Calculated properties

[r2SCAN meta-GGA] ZnGa10O16 [R3m]: mean atomic volume = 10.4 Å3/atom
[r2SCAN meta-GGA] MgAg2GeO4 [Pmn21]: mean atomic volume = 13.7 Å3/atom
[optB86b-vdW] Al2CS [P-3m1]: mean atomic volume = 15.5 Å3/atom
[r2SCAN+D4] As8Te3 [R-3m]: mean atomic volume = 24.6 Å3/atom
[r2SCAN+rVV10] TiCs6S4 [P63mc]: mean atomic volume = 37.9 Å3/atom
[HSE06 hybrid DFT] sillenite-type Bi12SiO20: mean atomic volume = 15.9 Å3/atom; vs lab value: volume = 15.63 Å³/atom (diffraction)
[r2SCAN+D4] HfTe3 [P21/m]: mean atomic volume = 29.5 Å3/atom
[r2SCAN0] orthorhombic Ba2SiO4 [Pnma]: mean atomic volume = 15.8 Å3/atom; vs lab value: volume = 15.84 Å³/atom (diffraction)
[r2SCAN meta-GGA] TcMo7 [P4/mmm]: mean atomic volume = 15.5 Å3/atom
[r2SCAN meta-GGA] cuprostibite (Cu2Sb): mean atomic volume = 16.2 Å3/atom; vs lab value: volume = 16.28 Å³/atom (diffraction)
[r2SCAN+rVV10] Pd3Re [C2/m]: mean atomic volume = 14.6 Å3/atom
[HSE06 hybrid DFT] BaBi2Nb2O9 [I4/mmm]: mean atomic volume = 13.6 Å3/atom